According to PBEsol, AuPtAg<sub>2</sub>Ba [I4mm, tetragonal] has a volume of 22.3 Å³ per atom.
According to EAM (force field), CuAl2-type Ta2Ni [I4/mcm] (+2% biaxial strain in the (100) plane, other dimensions held) has an energy relative to the unstrained cell of 12.63 meV/atom and a mean in-plane stress, positive in tension of 6.336 GPa.
At the LDA level, AgCa<sub>2</sub>As [Fm-3m, cubic] (remark: doubtful: it includes the strain energy of another functional's geometry) shows an energy of formation of -0.76 eV per atom.
According to LDA, In<sub>4</sub>CdP<sub>4</sub>S [R3m, rhombohedral] (remark: doubtful: it includes the strain energy of another functional's geometry) has an energy of formation of -0.29 eV per atom.
According to r²SCAN, AuCoP [F-43m] has a net moment of 0.53 μB per atom.
At the r²SCAN level, Cu [Fm-3m] (-1% uniaxial strain along [001]) shows a resistivity at 300 K of 1.7 μΩ cm. Experimentally, unstrained Cu (fcc, Fm-3m) has a resistivity of 1.7 μΩ cm (bulk).
According to r²SCAN, In<sub>2</sub>HgSeTe<sub>3</sub> [P1, triclinic] has a hole mass (harmonic mean over directions) of 0.220 m_e.
According to GFN1-xTB (tight binding), SiGe [P3m1, trigonal] (external pressure of 1.5 GPa) (remark: without LO-TO splitting) has a top optical phonon of 345 cm⁻¹. As measured, Si0.5Ge0.5 (diamond-type random alloy, Fd-3m) has a highest zone-centre phonon of 490 cm⁻¹ (film, 300 K, Raman scattering).
According to SevenNet-l3i5 (machine-learned potential), Sr4ZnCdP2As2 [Pm] has a volume of 29.4 Å³ per atom.
According to PET-OMat-S (machine-learned potential), D022 Al<sub>3</sub>Ta (under biaxial strain of -1.5% in the (100) plane) has a lowest optical phonon at the zone centre (negative if imaginary) of 173.9 cm⁻¹.
At the HSE06+BSE level, ZnNaAsO<sub>4</sub> [I-4, tetragonal] (remark: doubtful: the result may have an error that comes from the set-up or the analysis) shows an energy of the lowest bright exciton of 4.319 eV.
According to r²SCAN, FeMgF<sub>6</sub> [R-3, rhombohedral] (remark: doubtful: two programs disagree under PBEsol) has a volume of 12.1 Å³ per atom.
At the HSE06+D3 level, 1T-PtS<sub>2</sub> [P-3m1, trigonal] (under +0.75% shear between [1-100] and [0001]) shows a calculated band gap of 1.32 eV. Measurements on unstrained PtS2 (P-3m1) find a band gap of 0.95 eV.
According to PBEsol, BaCdGa3 [I-4m2] has a lowest optical phonon at the zone centre (negative if imaginary) of 58.42 cm⁻¹.
According to BEEF-vdW, BeMgSi<sub>2</sub>As<sub>4</sub> [I-4, tetragonal] has a mean electron mass of 0.24 electron masses.
At the r²SCAN level, hcp Cd (remark: doubtful: the k-mesh, or the interpolation on it, may be too coarse) shows a mean distance to the nearest neighbour of 2.954 Å, a lattice constant a of 2.954 Å and a lattice constant c of 5.873 Å. Experiment gives it a = 2.979, c = 5.617 Å (hcp, 298 K).